Cs2Rb2OBr2 [I4/mmm], S substituting for O, 1 in 5 by DFT-LDA => calculated widest gap near the Fermi level 0.613 eV, calculated gap between filled and empty levels 0.613 eV
Sr2GeSe4 [Ama2], Cl substituting for Se (3-fold site), 1 in 16 by vdW-DF2 (remark: doubtful) => calculated widest gap near the Fermi level 0.773 eV [observed: undoped Sr2GeSe4 (Ama2): band gap = 2.0 eV (optical)]
ZrSnSe4, Hf substituting for Zr in a sheet, 1 in 4 by HSE12s => calculated widest gap near the Fermi level 1.180 eV, calculated gap between filled and empty levels 1.180 eV
Hg3Zn5S5Se3 [P3m1], neutral Se vacancy (next to 4 Zn), 48-atom cell by hybrid DFT (HSE06) => calculated widest gap near the Fermi level 0.859 eV, calculated gap between filled and empty levels 0.859 eV
cesium iron sulfide CsFe2S3 [C2/m], neutral cesium-site vacancy, supercell of 24 atoms by DFT (PBEsol) => calculated widest gap near the Fermi level 0.295 eV, calculated gap between filled and empty levels 0.000 eV
K3TeH [Pm-3m], neutral K vacancy, 40-atom cell by hybrid DFT (HSE06) => calculated widest gap near the Fermi level 3.844 eV, calculated gap between filled and empty levels 0.000 eV, net spin moment of the cell 1 μB, largest spin moment on one atom 0.114 μB
VNCl4 [P-1], C substituting for N, 1 in 6 by LC-ωPBE => calculated widest gap near the Fermi level 7.434 eV, calculated gap between filled and empty levels 7.434 eV, net spin moment of the cell 1 μB
W6PCl17 [Imm2] by hybrid DFT (HSE06) (remark: doubtful: a missing or small moment may come from starting with too little spin, or none) => calculated widest gap near the Fermi level 0.477 eV, calculated gap between filled and empty levels 0.322 eV
M'-YTaO4 [P2/c], lead replacing yttrium, 1/4 substitution by DFT (r2SCAN) => calculated widest gap near the Fermi level 2.873 eV, calculated gap between filled and empty levels 0.000 eV [observed: YTaO4 (P2/c): optical gap = 5.1 eV (at an unstated temperature, from absorption and luminescence, on a powder)]
calcium tin oxide CaSn2O3 [Pnma] by PBEsol+D3(BJ) => calculated widest gap near the Fermi level 1.391 eV, calculated gap between filled and empty levels 1.391 eV
scheelite LiYF4, neutral yttrium-on-lithium antisite defect, supercell of 24 atoms by hybrid DFT (HSE06) => calculated widest gap near the Fermi level 7.027 eV, calculated gap between filled and empty levels 2.239 eV [observed: undoped LiYF4 (scheelite, I41/a): band gap = 10.0 eV]
WMo3S6Te2 [Pm] by r2SCAN50 => calculated widest gap near the Fermi level 3.352 eV, calculated gap between filled and empty levels 3.352 eV